Calculated properties

Compound & Space group & Case & Method & Remark & Result & expt. \\
\hline
Rh₃PrC(110) surface & Pm3̄m & top layer a half layer of Rh, then PrRhC & r2SCAN & - & scalar surface stress ½ Tr f (positive if tensile) 2.0 N/m & - \\
Cu2O & Pn-3m & Mg on Cu's site next to interstitial H & HSE06 & the host may rearrange around Mg_Cu–H_i(+1) & E_bind (p-type limit, E_F = E_v, positive if bound) 0.00 eV & - \\
ordered Hf₀.₇₅Ti₀.₂₅O₂ & P1̄ & v_O, site 2i at 0.43 0.66 0.92, in the growth that favours it most & r2SCAN with HSE06 band edges & further charges may be stable & formation energy ΔE_f with the Fermi level at the center of the bandgap -0.39 eV & - \\
AlMg₄Sc₃(001) surface & Immm & top layer Mg, then Mg & r2SCAN & - & workfunction 3.8 eV & - \\
Y₀.₁₂₅Lu₀.₈₇₅VO₃ & Pnma & randomly substituted solid solution & r2SCAN+U & - & volume 11 A^3/atom & - \\
ZrSe₃ (zirconium triselenide) & P2₁/m & (101̄) slab, top layer Se, then 2 Se, from the bulk band edges & r2SCAN+rVV10 & - & valence band maximum below the vacuum level 5.3 eV & - \\
In₃Au₃Sr(121) surface & Pmmn & top layer In, then 2 Au & r2SCAN & - & surface energy γ 0.7 J m⁻² & - \\
ZrGe₂ (zirconium digermanide) & Cmcm & - & r2SCAN & - & volume 18 A^3/atom & volume = 17.78 Å³/atom (diffraction) \\
Ni₂HfSi₂(101) surface & I4/mmm & top layer Hf, then Ni & r2SCAN & - & workfunction 3.5 eV & - \\
Pd₁₆S₇(111) surface & I4̄3m & top layer Pd, then 3 Pd, 3 S and 9 Pd & r2SCAN & - & workfunction 5.1 eV & - \\
magnesium metagermanate ilmenite & - & v_Mg & r2SCAN with HSE06 band edges & further charges may be stable & zero-phonon line (ZPL) for electron capture at q = -1 3.64 eV; relaxation energy E_rel (electron capture, initial charge -1) 1.31 eV; mean phonon energy E_ph for capture of an electron by the -1 charge state 67 meV; Huang–Rhys factor S (lower bound, electron capture, q = -1) 19.4; classical barrier for electron capture by multiphonon emission at a center of charge -1 1.04 eV; E_em (radiative e⁻ capture, initial charge -1) 2.33 eV & - \\
CaTiSiO5 & C2/c & (110) surface, ending in O over CaSiO, from the bulk band edges & r2SCAN & - & electron affinity χ 4.5 eV & - \\
SnZnP₁₄ & Pnma & N_P, site 8d at 0.14 0.05 0.12, in the growth that favours it most & r2SCAN with HSE06 band edges & - & formation energy ΔE_f with the Fermi level at the center of the bandgap 1.19 eV & - \\
Co₂.₃₃₃Ni₀.₆₆₇V₂O₈ & Cmce & randomly substituted solid solution & r2SCAN+U & - & energy of mixing 0.4 meV/atom; alloy interaction parameter 0.010 eV per shared site; net spin moment m_s 0.59 μ_B/atom; ρ 4.73 g cm⁻³; relative volume deviation from Vegard's law 0.0 % & - \\
CuGeSe₃ & P2₁/m & - & r2SCAN+rVV10 & - & d_interlayer (bulk) 4.80 angstrom; shortest interlayer contact 3.17 angstrom & - \\
ordered Cd₀.₂₅Zn₀.₇₅Te & P4̄3m & Teᵢ & HSE06 & - & trap level E_t − E_v (2+/1+) 0.36 eV; trap depth E_c − E_t (2+/1+) 1.68 eV; trap level E_t − E_v (1+/0) 0.42 eV; trap depth E_c − E_t (1+/0) 1.62 eV & - \\
GaP (gallium monophosphide) & - & carbon interstitial migration, 2+ charge state & RPA+ on HSE06's orbitals & - & migration energy for three-dimensional diffusion 1.14 eV & - \\
SiC (carborundum) & P6₃mc & v_C, site 2a at 0 0 0.17 & r2SCAN with HSE06 band edges & further charges may be stable & number of singly occupied orbitals in the +2 charge state 0.00; number of singly occupied orbitals in the +1 charge state 1; number of singly occupied orbitals in the 0 charge state 0.00; number of singly occupied orbitals in the -1 charge state 1 & - \\
cubic boron monoarsenide & - & Hᵢ-As_B complex & HSE06 & shallow levels aren't counted & most positive stable charge state 1 e; min. stable charge state -1 e & - \\
α-Al₈Cr₅(022̄1) surface & - & top layer 2 Cr, then 2 Al & r2SCAN & - & workfunction 4.0 eV & - \\
chalcopyrite silver thioaluminate & I4̄2d & Cr_Al, in the growth that favours it most & r2SCAN with HSE06 band edges & - & defect formation energy of the +3 charge state for E_F at the valence band edge 1.06 eV; defect formation energy of the +1 charge state for E_F at the valence band edge 0.21 eV; defect formation energy of the 0 charge state for E_F at the valence band edge 1.26 eV; defect formation energy of the -1 charge state for E_F at the valence band edge 3.34 eV; defect formation energy of the -2 charge state for E_F at the valence band edge 6.72 eV & - \\
Ni0.746Pd0.254 & Fm-3m & random alloy & r2SCAN & - & volume 12 A^3/atom & - \\
AlAgSeS & Cc & v_S & DD-RSH-CAM & - & trap level E_t − E_v (2+/0) 1.32 eV; trap depth E_c − E_t (2+/0) 2.01 eV; trap level E_t − E_v (0/1-) 2.74 eV; trap depth E_c − E_t (0/1-) 0.58 eV; trap level E_t − E_v (1-/2-) 3.24 eV; trap depth E_c − E_t (1-/2-) 0.08 eV & - \\
half-Heusler RuTaSb(111) surface & - & top layer Sb, then Ru and, on the other side, top layer Ta, then Ru & r2SCAN & - & mean E_surf 2.09 J m⁻²; mean direction-averaged surface stress (tensile positive) 0.9 N/m & - \\